Calculated properties

| Compound | Symmetry | Case | Functional | Remark | Atomic volume [Å3/atom] | experiment |
|---|---|---|---|---|---|---|
| Ti3Se | Cmcm | - | HSE | - | 16.0 | - |
| Ag2Cu2Al | Imm2 | -2% uniaxial strain along [100] | r²SCAN | - | 14.4 | - |
| SnU | R-3m | - | SOGGA | - | 22.2 | - |
| C10H6Tl2F4N4 | C2/m | at 1 GPa | r2SCAN+D3(BJ) | - | 11.5 | - |
| H4FeO2Cl2 | C2/m | +3% uniaxial strain along [001] | r²SCAN | doubtful: the cells may be in different spin or electronic states, so their differences needn't come from the stated change | 12.3 | unstrained H4FeO2Cl2 (C2/m): volume 12.06 Å³/atom (diffraction) |
| alpha-PbO2-type SnO2 | - | -1.5% biaxial strain parallel to (100) | rigid-ion Morse (force field) | - | 11.7 | unstrained SnO2 (P42/mnm): volume 11.97 Å³/atom (diffraction) |
| Al5Ru3 | C2/m | - | GGA-PBEsol | - | 13.7 | - |
| Cd4SSe2Te | I-4m2 | - | PET-MAD-S 1.6 (machine-learned potential) | - | 23.6 | - |
| Ga4NAs2P | R3m | at 2.5 GPa | GGA-PBEsol | - | 18.6 | - |
| AgLa4S7 | C2/m | +2.4% biaxial strain parallel to (010) | PET-OMat-S (machine-learned potential) | - | 26.1 | - |
| Cd6SiO8 | Fm-3m | at 2 GPa | GGA-PBEsol | - | 12.9 | - |
| MoTaCN | P3m1 | P3m1 chemical order, 12% hetero-pairs | r²SCAN | - | 10.7 | - |
| TlBa2PCl2 | P-6m2 | uniaxial [1-100] strain of -2.25% | r²SCAN | - | 34.6 | - |
| FeAc2NaSe6 | Fm-3m | - | PET-OMat-S (machine-learned potential) | - | 25.0 | - |
| TiRu2Ni | P4/mmm | - | BEEF-vdW | - | 13.5 | - |
| MgAu3 | I4/mmm | uniaxial [001] strain of +2% | r²SCAN | - | 17.3 | unstrained MgAu3 (Cmcm): volume 16.92 Å³/atom (diffraction) |